First-principles data

DFT (LDA) gives triclinic TaNb5As2P4 [#1] (remark: doubtful: it includes the strain energy of another functional's geometry) a formation enthalpy of -0.95 eV atom⁻¹.

DFT (PBEsol) gives TiSe [P-6m2] a mean atomic volume of 16.5 Å^3/atom. In the lab, TiSe (P63/mmc) shows a volume of 17.06 Å³/atom (diffraction).

DFT (LDA) predicts that orthorhombic FeSn2 [#69] has a N(E) within ~0.4 eV of E_F of 0.526 states/eV per atom and a maximum spin magnetic moment on a single atom of 1.947 μ_B. As measured, FeSn2 (C16 (CuAl2 type), I4/mcm) has an ordered moment of 1.64 μB (for Fe, 5 K).

rSCAN gives cubic VCr [#221] a mean atomic volume of 12.2 Å^3/atom.

DFT (r2SCAN) predicts that NbCoRuSi2 [I-4m2] (remark: without LO-TO splitting) has a highest phonon wavenumber at q = 0 (without LO–TO splitting) of 547 cm⁻¹.

DFT (PBEsol) gives hexagonal CdGa [#187] a mean atomic volume of 20.0 Å^3/atom.

hybrid DFT (HSE06) predicts that tetragonal Fe6SnGe [#123] has a magnetic moment per atom of 2.19 Bohr magnetons per atom.

r2SCAN+D3(BJ)-ATM predicts that cubic SrCaAlNbO6 [#216] (remark: doubtful: the cell and its end members may not have kept one structure) has an E_mix (ref. Sr2AlNbO6 and Ca2AlNbO6, both Fm-3m) of 3.311 meV/atom.

PET-OMat-S (machine-learned potential) predicts that monoclinic Mg2Sn2Se3Te [#8] (biaxial ε_∥ = -3%, (100) plane) has a mean atomic volume of 25.2 Å^3/atom.

DFT (PBEsol) predicts that tetragonal KBaSeBr [#123] has an elastic stiffness coefficient c33 of 58.31 GPa, an elastic stiffness coefficient c44 of 8.89 GPa, a ν_H of 0.269, a longitudinal sound velocity v_l (polycrystalline) of 3.489 km/s, a polycrystalline shear wave velocity of 1.962 km/s and a θ_D from elastic constants of 198.9 K.

DFT (r2SCAN) predicts that hexagonal Mg3Pd2AuGa3 [#189] has a N(E) within ~0.2 eV of E_F of 0.321 states/eV per atom.

PET-MAD-S 1.6 (machine-learned potential) gives MgSn2S3 [P-3m1] a Hill shear modulus of 33.12 GPa, a VRH-averaged elastic modulus E of 84.28 GPa, an elastic stiffness coefficient c11 of 96.02 GPa, an elastic stiffness coefficient c12 of 36.47 GPa, an elastic stiffness coefficient c13 of 47.19 GPa and an elastic stiffness coefficient c33 of 103.8 GPa.